Computed values

Formula, Space group, Theory, Remark, Calculated VBM–CBM gap [eV], measured
Li₂ZrBr₆, P3̄1m, HSE06, -, 3.78, -
ordered Ge₀.₁Si₀.₉, I4̄m2, HSE06, -, 1.06, -
YNiH4, Cmcm, r2SCAN, -, 0.00, -
LiNbMoO6, P21, r2SCANh, -, 3.49, -
tetragonal Rb2TeI6, P4/mnc, HSE06, -, 1.97, "optical gap 1.46 eV (300 K, diffuse reflectance)"
SbBO₄, I4̄, HSE06, -, 4.82, -
HfSe₃, P2₁/m, HSE06, -, 1.03, "optical gap 1.02 eV (ZrSe3 type, diffuse reflectance spectroscopy)"
AgCuBr2, P-4m2, HSE06, -, 2.00, -
SmPdSn, Pnma, r2SCAN, 4f levels left out, 0.00, -
BaZnSbH, P3m1, HSE06, -, 1.66, -
Na₃LuSb₂F₁₂, P3, an optimally tuned hybrid with spin-orbit coupling, -, 7.88, -
TlRe₃Se₄Cl₂, P1̄, G0W0 with spin-orbit coupling, -, 2.27, -